Dy2MgSi2 (P4/mbm): theory against experiment

Volume
- calculated, DFT (PBE): 21.64 Å³/atom
- calculated, r2SCAN meta-GGA: 21.53 Å³/atom
- experiment: 21.36 Å³/atom (diffraction)